Computed values

## MoMnIrNi (Pmmm, #47)
DFT-PBEsol results
remark: doubtful
lowest optical phonon at the zone centre (negative if imaginary): 138.3 cm⁻¹

## BaCaNi2Si2 (P4mm)
DFT-HSE06 results
formation energy: -0.49 eV per atom

## Rb2VCl3F (Immm), +2.4% uniaxial strain along [001], other dimensions held
mBEEF results
remark: not the ground state
magnetic moment: 0.43 μB per atom

## KLiCdO2 (P3m1, #156)
DFT-PBEsol results
remark: doubtful
mean electronic relative permittivity: 4.110
long-wavelength refractive index (mean over directions): 2.027

## Ir2CuAl (P4mm, #99)
DFT-PBEsol results
remark: without LO-TO splitting
highest zone-center phonon: 340 cm⁻¹

## MnNi3S4 (P-43m, #215)
PBEsol+DMFT results
largest lasting moment of a d shell in the paramagnet: 0.122 μB
largest instantaneous moment of a d shell: 1.994 μB
mass enhancement of the quasiparticles: 1.348

## Nb2Zr2C3 (R3m, #160)
DFT-r2SCAN results
formation energy: -0.77 eV per atom

## HfTiN2S (I4mm, #107), (001) biaxial strain, ε = -1%
LC-ωPBE+SOC results
lowest optical phonon at the zone centre (negative if imaginary): 43.73 cm⁻¹

## ScZrAl (P4/nmm)
DFT-PBEsol results
volume: 20.3 Å³ per atom

## CuAlHf2O6 (R3, #146), under an applied pressure of 8 GPa
DFT-r2SCAN results
lattice constant a: 5.229 Å
density: 8.566 g/cm³
mean distance to the nearest neighbour: 1.941 Å
mean distance from the Hf site to its 6 nearest neighbours: 2.084 Å

## Ti2Mg (I4/mmm, #139)
DFT-r2SCAN results
density of states within about 0.2 eV of the Fermi level: 0.528 states/eV per atom
mean Fermi velocity: 2.763 10⁵ m/s

## LiO (P42/mnm), -0.8% uniaxial strain along [100]
DFT-r2SCAN results
volume: 9.6 Å³ per atom
measured: unstrained LiO (P63/mmc): volume 8.47 Å³/atom (diffraction)

## hcp Co (P63/mmc, #194), under +1.5% shear between [1-100] and [0001]
rMS-RPBEl results
density of states within about 0.2 eV of the Fermi level: 0.837 states/eV per atom
mean Fermi velocity: 3.520 10⁵ m/s
spin polarisation near the Fermi level: -66.20 %
largest spin moment on one atom: 1.720 μB
energy relative to the unstrained cell: 0.707 meV/atom
shear stress: 1.462 GPa
measured: unstrained Co (P63/mmc): ordered moment 1.72 μB (for Co, 0 K, neutron diffraction)

## SrCaCu2 (Fm-3m)
DFT-PBEsol results
phonon-limited resistivity at 300 K: 17.7 μΩ cm

## Pb2ZnSnSe4 (R-3m, #166)
DFT-HSE06 results
volume: 26.0 Å³ per atom

## Sr2AuO4 (I4/mmm, #139)
DFT-r2SCAN results
lowest optical phonon at the zone centre (negative if imaginary): 81.07 cm⁻¹